Calculated properties

PBEsol run on rhombohedral Rh2CoAgAl4 (space group R-3m, no. 166) finished: volume = 13.4 Å3/atom
PBEsol run on monoclinic NiWO4 (space group P2/c, no. 13), uniaxially strained by +3% along [010] finished: volume = 10.5 Å3/atom [experimental value: unstrained NiWO4 (P2/c): volume 10.65 Å³/atom (diffraction)]
r2SCAN run on orthorhombic Ga5NP4 (space group Imm2, no. 44) finished: volume = 18.2 Å3/atom
PET-OMat-S (machine-learned potential) run on cubic USb (space group Fm-3m, no. 225) finished: volume = 30.1 Å3/atom [experimental value: volume 29.66 Å³/atom (diffraction)]
PET-OMat-S (machine-learned potential) run on monoclinic Mg2Co2Ga3 (space group C2/m, no. 12) finished: volume = 15.7 Å3/atom
r2SCAN+rVV10 run on trigonal W2RuPt2Si4 (space group P3m1, no. 156) finished: volume = 16.3 Å3/atom
r2SCAN run on cubic Ti2Ni6B (space group Fm-3m, no. 225) finished: volume = 11.1 Å3/atom
LDA run on orthorhombic PtLi (space group Pmmn, no. 59) finished: volume = 13.6 Å3/atom [experimental value: PtLi (P-6m2): volume 13.62 Å³/atom (diffraction)]
PBEsol run on monoclinic RePd6Au2 (space group C2/m, no. 12), +1% biaxial strain parallel to (010) finished: volume = 15.0 Å3/atom
GFN1-xTB (tight binding) run on Si5GeSn4 (space group R3m), +0.5% biaxial strain in the (10-10) plane finished: volume = 26.6 Å3/atom
SevenNet-0 (machine-learned potential) run on orthorhombic InGa5N3As3 (space group Pmm2, no. 25) finished: volume = 18.3 Å3/atom
rVV10 run on monoclinic LiH4PCO3 (space group P2_1/c, no. 14), uniaxially strained by -1.2% along [010] finished: volume = 9.8 Å3/atom [experimental value: unstrained LiH4PCO3 (P21/c): volume 9.95 Å³/atom (85 K, diffraction)]
r2SCAN run on orthorhombic Hf3Pb (space group Cmcm, no. 63) finished: volume = 22.0 Å3/atom
r2SCAN run on beta-USi2 (space group P6/mmm, no. 191), +3% biaxial strain parallel to (10-10) finished: volume = 18.8 Å3/atom [experimental value: unstrained USi2 (P6/mmm): volume 20.08 Å³/atom (diffraction)]
r2SCAN run on Nb3Co8Pt (space group P3m1), at 9 GPa finished: volume = 12.2 Å3/atom
HSE06 run on Na2Ta2Se3S (space group P3m1), -2% biaxial strain in the (0001) plane finished: volume = 18.8 Å3/atom